CePr3N4 (space group Cmmm) by HSE06 (remark: 4f levels left out) → theoretical VBM–CBM gap 0.00 eV
K2NaRhCl6 (space group P-3m1) by HSE06 → theoretical VBM–CBM gap 3.43 eV
Cu2(CH4N2S)(CN)2 (space group P2_1) by r²SCAN → theoretical VBM–CBM gap 2.09 eV
WO2IBr (space group Cc) by HSE06 → theoretical VBM–CBM gap 0.99 eV
Cs2KAs (space group P6_3/mmc) by HSE06 → theoretical VBM–CBM gap 0.68 eV
Eu2GdOsO6 (space group R-3) by HSE06 → theoretical VBM–CBM gap 0.37 eV
WMo2O6 (space group P42/mnm) by HSE06 → theoretical VBM–CBM gap 1.28 eV
LaMgBi2 (space group P4/nmm) by r2SCAN+rVV10 → theoretical VBM–CBM gap 0.00 eV
Mg6In2N (space group P4/mmm) by r²SCAN → theoretical VBM–CBM gap 0.00 eV
ZrZnSb2 (space group P4/mmm) by HSE06 → theoretical VBM–CBM gap 0.00 eV
Ag2Te (space group P2_12_12_1) by HSE06 → theoretical VBM–CBM gap 0.00 eV; vs expt.: Ag2Te (P21/c): band gap = 0.06 eV
AlCr2Te4 (space group Fd-3m) by HSE06 → theoretical VBM–CBM gap 0.00 eV
C14H10BrN3O3S (space group P-1) by HSE06 → theoretical VBM–CBM gap 2.58 eV
Li3Mo(PO4)2 (space group C2/m) by HSE06 → theoretical VBM–CBM gap 4.03 eV
K7Ag3O8 (space group P1) by r²SCAN → theoretical VBM–CBM gap 1.47 eV
SrAg2InS4 (space group I-42m) by r²SCAN → theoretical VBM–CBM gap 0.00 eV
KBaAu2H6 (space group C2/c) by r²SCAN → theoretical VBM–CBM gap 0.00 eV
SnCl4·5H2O (space group C2/c) by HSE06 → theoretical VBM–CBM gap 4.91 eV
BiS2 (space group C2/m) by GW (G0W0@r2SCAN) → theoretical VBM–CBM gap 1.71 eV; vs expt.: optical gap = 1.1 eV (at an unstated temperature, by UV-Vis-NIR spectroscopy)
Ca2Pd2Si (space group Fdd2) by HSE06 → theoretical VBM–CBM gap 0.00 eV
YAgBi2S5 (space group Cmc2_1) by HSE06 → theoretical VBM–CBM gap 1.50 eV
Cs2NaAsS4 (space group C2/m) by HSE06 → theoretical VBM–CBM gap 3.10 eV
MgAuF6 (space group R-3) by HSE06 → theoretical VBM–CBM gap 2.47 eV
Ac2UO6 (space group Immm) by HSE06 → theoretical VBM–CBM gap 3.11 eV